Calculated properties

Al1 N2 P1, atomically thin sheet, -0.8% biaxial strain in its plane / PBE+D4 / IP: 6.01 eV
ZnHfSi2O7 (C2) / DFT (PBE) / electron band mass: 0.48 m_0
trigonal Mo1 S1 Se1 (P3m1) / DFT (PBEsol) / calculated band gap: 0.00 eV [experiment: Mo1 S1 Se1 (Janus 1H monolayer, P3m1): optical gap = 1.75 eV (monolayer, 77 K, photoluminescence)]
rhombohedral Ge1 Sb1 Sc1 Te4 (R3m), +0.8% biaxial strain in the (0001) plane / rev-vdW-DF2 (remark: doubtful) / near-Fermi-level density of states (DOS, window half-width ≈ 0.2 eV): 0.065 states/eV per atom
trigonal magnesium beryllium oxide (MgBeO2) (P3m1), +1% uniaxial strain along [1-100] / DFT (LDA) / volume per atom: 9.2 Å³/atom
Mg3Cd3SeTe5 (P3m1), +3% shear strain between [11-20] and [1-100] / DFT (PBE) / hole eff. mass (directional harmonic avg.): 0.316 m_0 / strain energy: 1.213 meV per atom / shear stress component: 0.378 GPa
cubic AlAs, -3% uniaxial strain along [111], other dimensions held / DFT (PBE) / mean distance to the closest neighbouring atom: 2.439 angstrom / minimum first-shell coordination distance d_min of Al: 2.439 angstrom / maximum distance from Al to its first-shell neighbors: 2.464 angstrom
rhombohedral gallium phosphide (GaP) (R-3m), +0.5% biaxial strain in the (11-20) plane / MACE-MPA-0+D3(BJ) (machine-learned potential) / volume per atom: 20.2 Å³/atom [experiment: unstrained GaP (F-43m): volume = 20.24 Å³/atom (diffraction)]
paraelectric LiNbO3 / DFT (PBEsol) / softest optical mode frequency at q = 0 (negative if unstable): -199.1 1/cm / average high-frequency dielectric constant: 6.400 [experiment: LiNbO3 (R3c): electronic permittivity = 4.5 (single crystal, at 1060 nm, square of refractive index at 1.06 um)]
orthorhombic Ge1 Si1 (Pmma), -1% biaxial strain in the (001) plane / HSE06@PBE / calculated band gap: 0.82 eV [experiment: Si0.5Ge0.5 (alloy, amorphous): optical gap = 1.43 eV (film, hydrogenated a-Si,Ge:H, about 50 at.% Ge, magnetron sputtered, Tauc plot)]
Ge1 Sb2 Te4, atomically thin sheet, +3% biaxial strain in its plane / HSE06@PBE / calculated smallest direct gap: 0.789 eV
tetragonal hafnium oxide (HfO2) (P42/mnm), on the lattice of TiO2 / r2SCAN+rVV10 / calculated band gap: 4.84 eV [experiment: unstrained HfO2 (monoclinic, P21/c): band gap = 5.7 eV]
rhombohedral hafnium zirconium nitride (HfZr3N4) (R-3m) / PET-OMat-S (machine-learned potential) / softest optical mode frequency at q = 0 (negative if unstable): 97.26 1/cm
trigonal Co2 O1 S1 (P3m1) / DFT (PBE) / magnetic moment per atom: 0.52 μ_B/atom
trigonal Al1 In1 Se1 Te1 (P3m1), on the lattice of InGaSeTe / DFT (LDA) / calculated band gap: 0.27 eV
niobium telluride (NbTe2), atomically thin sheet, +1.2% biaxial strain in its plane / DFT (PBE) / work function Φ: 5.08 eV
tetragonal Ge1 Si3 (P-4m2), +3.6% biaxial strain in the (100) plane / DFT (PBEsol) / softest optical mode frequency at q = 0 (negative if unstable): 125.7 1/cm
tetragonal rubidium chromium fluoride (RbCrF4) (P4/mbm) / DFT (r2SCAN) / largest single-site spin moment (m_max): 2.850 μ_B
tungsten molybdenum sulfide (WMoS4), atomically thin sheet, +1% biaxial strain in its plane / hybrid DFT (HSE06) / calculated band gap: 2.01 eV
tiemannite (HgSe) / SevenNet-0+D3(BJ) (machine-learned potential) / compression modulus: 48 GPa [experiment: bulk modulus = 53.8 GPa]
stannite-type Cu2ZnGeSe4, +3% biaxial strain in the (001) plane / DFT (PBEsol) / volume per atom: 21.9 Å³/atom [experiment: unstrained Cu2ZnGeSe4 (I-42m): volume = 21.73 Å³/atom (diffraction)]
trigonal Ge4 Si3 Sn1 (P3m1), +4.5% shear strain between [0001] and [1-100] / GFN1-xTB (tight binding) / near-Fermi-level density of states (DOS, window half-width ≈ 0.2 eV): 0.092 states/eV per atom / strain energy: 3.976 meV per atom / shear stress component: 1.139 GPa
tetragonal barium hafnium tin oxide (Ba3HfSn2O9) (P4/mmm), +0.5% uniaxial strain along [110] / PET-MAD-S 1.6 (machine-learned potential) / volume per atom: 14.3 Å³/atom
cubic C3 Ge1 Si4 (P-43m), +3% biaxial strain in the (001) plane / DFT (r2SCAN) (remark: doubtful) / near-Fermi-level density of states (DOS, window half-width ≈ 0.2 eV): 0.095 states/eV per atom